First-principles data

Compound & Space group & System & Method & Remark & Result & measured \\
\hline
chalcopyrite ZnSiAs2 & I-42d & - & hybrid DFT (HSE06) & - & calculated bandgap energy 1.80 eV & band gap = 1.7 eV (chalcopyrite, 298 K) \\
BaSrMg4In2Ga2 & Amm2 & - & DFT-PBEsol & - & cell volume per atom 26.2 Å³/atom & - \\
half-Heusler ScNiBi & F-43m & - & PET-OMAD-S (machine-learned potential) & - & bulk elastic modulus 93 GPa & - \\
L12 Co$_{3}$Ti & - & +1.2% biaxial strain in the (110) plane & DFT-PBEsol & without LO-TO splitting & maximum zone-center phonon frequency (no LO-TO splitting) 292 cm⁻¹ & - \\
AsCuTe & Pmn2$_{1}$, orthorhombic & - & DFT (r2SCAN) & - & cell volume per atom 21.4 Å³/atom & - \\
ScCo & Pm-3m & - & r2SCAN+rVV10 & - & cell volume per atom 15.3 Å³/atom & volume = 15.55 Å³/atom (diffraction) \\
AsNP$_{6}$Pt$_{4}$ & P1, triclinic & - & DFT-PBEsol & - & G$_{H}$ 102.6 GPa; VRH Young's modulus 259.3 GPa; max. Γ phonon freq. (computed cell) 647.7 cm⁻¹; mixing energy relative to Pt$_{2}$P$_{3}$N and Pt$_{2}$AsP$_{3}$ in the P21 structure 42.84 meV atom⁻¹; Poisson's ratio (Hill) 0.264; isotropic aggregate V$_{P}$ 5.747 km/s & - \\
Ag$_{2}$BaSrZn$_{2}$ & P$\bar{3}$m1, trigonal & - & PET-OMAD-S (machine-learned potential) & - & lowest zone-center optical phonon frequency (negative if imaginary) 61.96 cm⁻¹ & - \\
As$_{4}$MoTaW$_{2}$ & Amm2, orthorhombic & - & DFT (LDA) & - & density of states within about 0.2 eV of the Fermi energy 0.410 states/eV per atom & - \\
NbRh$_{3}$V$_{2}$ & P4/mmm, tetragonal & - & DFT-PBEsol & without LO-TO splitting & maximum zone-center phonon frequency (no LO-TO splitting) 282 cm⁻¹ & - \\
Bi$_{3}$Nb$_{4}$Rh$_{4}$Sb & P$\bar{4}$3m, cubic & - & DFT (LDA) & - & net magnetization 0.00 μ_B/atom & - \\
Fe2Ga2S5 & P-3m1 & - & DFT (r2SCAN) & not the ground state & net magnetization 0.89 μ_B/atom & - \\